gallium monoselenide (GaSe) (P63/mmc); PBE; mean atomic volume: 21.6 A^3/atom; vs lab value: GaSe (P-6m2): volume = 24.14 Å³/atom (diffraction)
CaGaGeH (P3m1); r2SCAN; electron effective mass m*: 0.28 mₑ